## In8As7PS32 (I-4)
HSEsol results
ΔHf: -0.31 eV atom⁻¹

## Gd2SiI2 (P-3m1)
r2SCAN meta-GGA results
magnetic moment per atom: 0.00 μ_B/atom

## Ti2SnO6 (C2/m)
HSE06 hybrid DFT results
calculated minimum direct band gap: 4.21 eV
calculated band gap including spin-orbit coupling: 4.02 eV
density ρ: 5.03 g/cm³
ΔE vs. competing phases: 83 meV atom⁻¹

## ZrTa3N6 (P2_1/m)
DFT (PBEsol) results
magnetic moment per atom: 0.00 μ_B/atom

## ordered Cd0.8Zn0.2S (R3m)
HSE06 hybrid DFT results
p-type Fermi surface complexity factor calculated with the HSE06 hybrid functional: 1.1
HSE06 hole effective mass along the lightest direction: 0.84 mₑ
HSE06-calculated hole mass mh along the highest-mass direction: 3.62 mₑ
minimum vertical separation between the two highest valence bands near the VBM (HSE06): 0.04 eV
assured hole complexity factor calculated with the HSE06 hybrid functional: 1.1
assured valence-band density of states effective mass at the HSE06 level: 1.21 mₑ

## B1 vanadium monocarbide, no spin
r2SCAN meta-GGA results
ΔHf: -0.54 eV atom⁻¹
measured: VC (cubic, Fm-3m): formation enthalpy -100.8 kJ/mol (298 K)

## NaTbO2 (I4_1/amd)
r2SCAN (on a learned potential's structures, which DFT didn't relax again where its forces were small, with any size correction from that potential's own relaxations) results
interstitial Cu migration barrier along the lowest-energy path: 0.569 eV

## Ca2CuZn2P3 (P6_3/mmc)
r2SCAN meta-GGA results
minimum site-exchange energy of two unlike atoms: 0.47 eV

## LaPt12B6 (Cmc21)
r2SCAN meta-GGA results
crystal elongation from the Wulff construction: 1.02
flatness of the equilibrium crystal shape: 1.027
area fraction of the dominant facet family in the Wulff shape: 26 %
Wulff-shape surface energy Σγ_hkl A_hkl/ΣA_hkl: 1.31 J m-2
formation energy of a 5 nm nanoparticle: -0.270 eV atom⁻¹
Wulff crystal sphericity: 0.95

## potassium dimolybdate (K2Mo2O7) (P-1)
r2SCAN+rVV10 results
volume per atom: 15.4 A^3/atom
measured: volume 15.79 Å³/atom (diffraction)

## (111)-oriented ordered GaSb0.25P0.75 surface (Amm2)
r2SCAN+rVV10 results
surface energy γ: 0.95 J m-2

## Ti5Sn2C3 (R-3m), no spin
r2SCAN meta-GGA results
volume per atom: 13.9 A^3/atom